| Crystal | Symmetry | System | Method | Remark | Atomic volume [A^3/atom] | experiment |
|---|---|---|---|---|---|---|
| stannite Cu2ZnGeS4 | I-42m | +2.4% uniaxial strain along [001] | MACE-MPA-0+D3(BJ) (machine-learned potential) | - | 18.5 | - |
| Ba3LaO4 | C2/m | -3% biaxial strain in the (001) plane | WC | - | 18.8 | - |
| LiCaScF6 | P3 | - | PET-MAD-S 1.6 (machine-learned potential) | - | 10.5 | - |
| AsBa₃H₃Mg₃P₂ | R3, #146 | - | HSE06 | - | 21.6 | - |
| ordered Hg₀.₂₅Zn₀.₇₅S₀.₅Se₀.₅ | Pm, #6 | - | LDA | - | 21.6 | - |
| Cs₂H₆InNa | Fm3̄m, #225 | - | MS-PBEl | - | 18.3 | - |
| AlHfPd₂ | I4/mmm, #139 | - | PET-OMAD-S (machine-learned potential) | - | 16.0 | - |
| D03 Fe₃Ga | Fm3̄m, #225 | - | HSE06 | doubtful | 13.4 | Fe3Ga (Pm-3m): volume 12.45 Å³/atom (diffraction) |
| LuNaPo₂ | R3̄m, #166 | - | r2SCAN+D3(BJ)-ATM+SOC | - | 32.4 | - |
| La6As2SbBi3 | C2/m | at 3 GPa | HSE06 | - | 32.2 | - |
| AsNSr₆ | C2/m, #12 | - | r2SCAN | - | 40.0 | - |
| ScSiV | P4/nmm, #129 | - | MACE-MPA-0 (machine-learned potential) | - | 16.8 | - |
| LuTaN2 | P63/mmc | - | optB88-vdW | - | 11.8 | - |
| Ge3Si4 | R3m | - | PBEsol | - | 21.1 | - |
| Mg₂PtZn₃ | R3̄m, #166 | - | BLYP | - | 16.8 | - |
| chalcopyrite P₂SnZn | I4̄2d, #122 | uniaxial [110] strain of -1.5% | r2SCAN | - | 22.4 | - |
| AgF₆KRbRh | F4̄3m, #216 | - | WC | - | 16.1 | - |
| BiCuO₈W₂ | P1, #1 | - | HSE06 | - | 13.5 | volume 13.12 Å³/atom (diffraction) |
| Br₃CaK | Cmcm, #63 | - | PET-OMat-S (machine-learned potential) | - | 33.8 | - |
| Cl₆Fr₂GaNa | Fm3̄m, #225 | - | PET-MAD-S 1.6 (machine-learned potential) | - | 28.2 | - |
| rhombohedral perovskite KNbO₃ | - | (101̄0) biaxial strain, ε = +0.5% | vdW-DF | - | 13.9 | unstrained KNbO3 (P4mm): volume 12.98 Å³/atom (diffraction) |
| Ag2GeS3 | Cc | +0.5% biaxial strain in the (010) plane | PET-OMAD-S (machine-learned potential) | - | 21.6 | unstrained Ag2GeS3 (Cmc21): volume 22.06 Å³/atom (diffraction) |
| ordered ZnS₀.₅Se₀.₂₅Te₀.₂₅ | R3m, #160 | - | PBEsol | - | 18.1 | - |
| AsGaIn₂Sb₂ | P4̄m2, #115 | at 8 GPa | PET-MAD-S 1.6 (machine-learned potential) | - | 27.1 | - |
| Au₂Ge₂ScY | P3m1, #156 | (0001) biaxial strain, ε = +0.8% | r2SCAN | - | 19.9 | - |
| K2YCoO4 | Pm | - | r2SCAN | - | 15.1 | - |
| CuPd₂Ti | I4/mmm, #139 | - | optB88-vdW | - | 14.4 | - |
| HgBeZn2S2Se2 | P2 | - | HISS | - | 20.9 | - |
| SrRhGa | P4/nmm | +1.5% biaxial strain in the (001) plane | LDA | - | 22.6 | - |
| AlBP₂ | P4̄m2, #115 | - | MS2 | - | 15.7 | - |
| Ca₂IrLa₂ | P4/mmm, #123 | - | r2SCAN+SOC | - | 37.1 | - |
| NbS₄W | P2/m, #10 | - | LDA | - | 17.6 | - |